| crystal | space group | method | average volume per atom [Å3/atom] | lab value |
|---|---|---|---|---|
| tetragonal MgTiCo₂ | P4/mmm | r²SCAN | 13.6 | - |
| tetragonal ZrMnRh₄Zn₂ | P4/mmm | r²SCAN | 14.4 | - |
| monoclinic La₃Pt₂Si₄ | C2/m | r²SCAN | 22.3 | - |
| RbGa2P5O16 | Pc | r²SCAN | 13.5 | volume = 13.42 Å³/atom (diffraction) |